{"formula": "Mn₃B₄", "sg": "Immm, orthorhombic", "experiment": "volume 8.24 Å³/atom (diffraction)", "xc": "r²SCAN", "V/N [A^3/atom]": 8.1}
{"formula": "Mg16Sb8N23Cl", "sg": "P1", "xc": "r2SCANh", "V/N [A^3/atom]": 13.8}
{"formula": "NiMo₂O₇", "sg": "P2/c, monoclinic", "xc": "r2SCAN+U+rVV10", "V/N [A^3/atom]": 11.0}
{"formula": "orthorhombic Sr₂ScGaO₅", "xc": "HSEsol", "V/N [A^3/atom]": 13.8}
{"formula": "AgNpO4", "sg": "Cmmm", "xc": "r²SCAN", "V/N [A^3/atom]": 14.6}
{"formula": "Li₂Sn₂Te₃", "sg": "P3̄m1, trigonal", "xc": "r²SCAN", "V/N [A^3/atom]": 29.0}
{"formula": "lanthanum niobate", "sg": "I4₁/amd, tetragonal", "experiment": "LaNbO4 (C2/c): volume 13.85 Å³/atom (diffraction)", "xc": "r²SCAN", "V/N [A^3/atom]": 16.5}
{"formula": "Cs₂Mg₂₅H₅₂", "sg": "P1, triclinic", "xc": "r2SCAN+rVV10", "V/N [A^3/atom]": 11.3}